* In₄NP₂Sb in P3m1, P3m1-ordered, unlike-pair fraction 10%: rSCAN mean density of states in a window of roughly ±0.4 eV centred on E_F 0.092 states/eV per atom
* CoIr₃ in Pm-3m: PBEsol mean density of states in a window of roughly ±0.2 eV centred on E_F 1.407 states/eV per atom, average Fermi velocity 4.040 10⁵ m/s
* YPt₂Ge₂ in P4/nmm, external pressure of 6 GPa: HSE06 volume per atom 17.5 A^3/atom
* CsMg₂Be₂As₃ in Pmmm: r2SCAN calculated E_g (direct) 1.557 eV
* Co₄ZnGaN₂ in P-6m2: PET-OMat-S (machine-learned potential) G_VRH 66.58 GPa, VRH Young's modulus 178.4 GPa, elastic constant C11 252.9 GPa, elastic constant C12 130.0 GPa, elastic constant C13 151.7 GPa, elastic constant C33 315.1 GPa
* Fe₃Sn in P6₃/mmc, (10-10) plane strained biaxially by -0.5%: PBEsol magnetic moment per atom 1.63 μB/atom; vs measured: Fe3Sn (P63/mmc): net moment = 1.7 μB/atom (at 2 K, by SQUID magnetometry, on a single crystal)
* SrCaY₄O₈ in F-43m, (001) plane strained biaxially by -1.6%: PBEsol volume per atom 15.7 A^3/atom
* Pb₄CdS₃Se₂ in R3m, (11-20) plane strained biaxially by -0.75%: r2SCAN E_strained − E_unstrained 0.876 meV atom⁻¹, mean in-plane normal stress in the tension-positive convention -0.661 GPa
* C₄H₁₂Sb₁₀S₈ in P-1, external pressure of 2 GPa: GAM calculated E_g (direct) 0.836 eV
* RuN₂ in Pnnm: PBEsol+DMFT maximum long-time d-shell magnetic moment in the paramagnetic phase 0.149 μB, maximum instantaneous local moment of a d shell 1.467 μB, quasiparticle mass renormalization 1.198
* C₄H₁₂Br₄FeAs in F-43m: PBEsol+SOC maximum local spin moment 3.656 μB, magnitude of the largest atomic orbital magnetic moment 0.068 μB
* Y₂Co₄Si₃P in P4mm, AFM stacking of FM (101) layers: HSE06 calculated E_g 0.00 eV